Computed values

* Cd1 Ge4 O10 Zn1 [Amm2]: r2SCAN V/N 11.3 Å³/atom
* Mg1 O2 Zn1 [R-3m]: revPBE+D3(BJ) V/N 9.6 Å³/atom
* Hf3SiO4 [Imm2]: PBEsol V/N 12.1 Å³/atom
* Cl4 Cs1 La1 [R-3m], at 1.5 GPa: PBEsol V/N 30.8 Å³/atom
* C1 Ge1 Sn2 [Pm], at 12 GPa: MACE-MPA-0 (machine-learned potential) V/N 17.3 Å³/atom
* Al1 In2 O6 Sc1 [R3], (10-10) biaxial strain, ε = -1.2%: r2SCAN V/N 11.1 Å³/atom
* hexagonal ZnSe: PBE V/N 24.3 Å³/atom; vs lab value: volume = 22.39 Å³/atom (diffraction)
* In3 Ru1 [P4₂/mnm]: r2SCAN V/N 22.6 Å³/atom
* Al4 Mg1 O8 Zn1 [F-43m]: CHGNet 0.3.0 (machine-learned potential) V/N 9.7 Å³/atom
* In1 N2 Sc1 [R-3m]: PET-OMat-S (machine-learned potential) V/N 12.3 Å³/atom
* YMn2Al3 [P6/mmm]: PET-OMat-S (machine-learned potential) V/N 17.3 Å³/atom
* Al1 In1 N10 Sc8 [R-3m], at 6 GPa: PET-OMAD-S+D3(BJ) (machine-learned potential) V/N 10.4 Å³/atom